Simulation summary

- Sc2LaNO2 (P-3m1), neutral La vacancy (V_La), 54-atom simulation cell, with respect to the elemental phases: r2SCAN defect formation energy 0.96 eV
- ZnSnMg2O4 (Pm), neutral Zn-on-Mg antisite defect (Zn_Mg) (site 1 of 2), 32 atoms per supercell: PBE0 calculated widest gap near the Fermi level 2.748 eV, calculated gap between filled and empty levels 2.748 eV
- ε-TaN (P-62m), Cl substituting for N (Cl_N), 1-in-18 replacement: r2SCAN lattice constant a 5.265 Å, lattice constant c 2.936 Å, mean distance from the doped site to its 5 nearest neighbours 2.358 Å, change in volume per atom 2.854 %
- GeSc2Te4 (I-4m2), (100) face, 8.7 Å slab: PBEsol surface energy 0.36 J/m²
- Sc2SeS (P6_3/mmc), (11-20) face, 5.5 Å slab: HSE06 density of states within about 0.4 eV of the Fermi level 0.333 states/eV per atom
- Sn2Sr3GeF18 (R32): GAM volume 17.1 Å³ per atom
- NiMgSi (I4/mmm), neutral Si-on-Mg antisite defect (Si_Mg), 30-atom simulation cell, with respect to the elemental phases: PBEsol defect formation energy 0.61 eV
- RhZnF6 (R-3), (10-10) face, 5.8 Å slab: HSE06 (remark: doubtful: this k-mesh is coarse for a metal) electron affinity 7.59 eV
- AgY4Mg3 (P4/mmm): r2SCAN calculated band gap 0.00 eV
- Mo3Ti3Ge2Si (P-62m), (10-10) face, 6.0 Å slab: optPBE-vdW (remark: doubtful: it includes the strain energy of another functional's geometry) surface energy 2.12 J/m²
- Ga5MnZr (P4/mmm): r2SCAN density of states within about 0.4 eV of the Fermi level 0.385 states/eV per atom, spin polarisation near the Fermi level -7.91 %, largest spin moment on one atom 2.728 μB
- HfZnLaAs3 (P2_1/m), neutral Zn-on-As antisite defect (Zn_As) (next to 1 Hf, 2 La and 3 Zn), 24-atom simulation cell, with respect to the elemental phases: PET-OMAD-S (machine-learned potential) defect formation energy 1.95 eV
- Ni3Ta (Pm-3n), Fe substituting for Ni (Fe_Ni), 1-in-24 replacement: r2SCAN lattice constant a 4.618 Å, mean distance from the doped site to its 14 nearest neighbours 2.679 Å, change in volume per atom 0.538 %
- NaO2Cl (C2/c): r2SCAN+rVV10 volume 14.2 Å³ per atom
- Al5CuRh6 (Cmmm), (010) face, 18.8 Å slab: r2SCAN density of states within about 0.2 eV of the Fermi level 0.350 states/eV per atom
- gray As (R-3m), Si at a substitutional site (Si_As), 1-in-54 replacement: r2SCAN+D3(BJ) (remark: doubtful) substitution energy 0.04 eV
- Cu3Si, (0001)-cut slab, approx. thickness 8 Å, Pd instead of the outermost Cu: r2SCAN-L (remark: doubtful) density of states within about 0.2 eV of the Fermi level 0.430 states/eV per atom
- InAl4PSb4 (I-4), (100) surface, 19.2 Å film: TASK electron affinity 4.17 eV
- AlAu2Zr3 (Fd-3m), Sc substituting for Zr (Sc_Zr), 1-in-12 replacement: PBEsol substitution energy -0.36 eV
- SnGe2Si7 (Imm2), Ga substituting for Si (Ga_Si) (site 4 of 7), 1-in-35 replacement: LDA (remark: doubtful: it includes the strain energy of another functional's geometry) substitution energy 0.30 eV
- Cd2SrK2O4 (C2/m), (010) face, 3.7 Å slab: HISS ionization potential 4.36 eV
- Zr2HfS6 (P-3m1), (11-20) face, 7.0 Å slab: r2SCAN mean distance to the nearest neighbour 2.465 Å, distance between the film's outermost nuclei 6.670 Å, shortest distance between two atoms 2.422 Å
- AgMg2Ca3 (P4/mmm), neutral Ca vacancy (V_Ca) (13-fold site), 24-atom simulation cell, with respect to the elemental phases: HSE06 (remark: doubtful: it includes the strain energy of another functional's geometry) defect formation energy 0.90 eV
- Ni2SiO4 (Fd-3m): r2SCAN Poisson's ratio (Hill average) 0.296, longitudinal speed of sound in a polycrystal 8.328 km/s, transverse speed of sound in a polycrystal 4.481 km/s, elastic Debye temperature 708.5 K [observed: longitudinal speed of sound = 8.486 km/s (spinel, single crystal, 298 K, Hill average of single-crystal constants, Brillouin scattering), transverse speed of sound = 4.5 km/s (spinel, polycrystal, sample density 5.12 g/cm3), Debye temperature = 708 K (single crystal, from elastic constants, mean sound speed from measured single-crystal elastic constants); Ni2SiO4 (olivine, Pnma): Poisson's ratio = 0.29 (single crystal, 298 K, Hill average of single-crystal constants, Brillouin scattering)]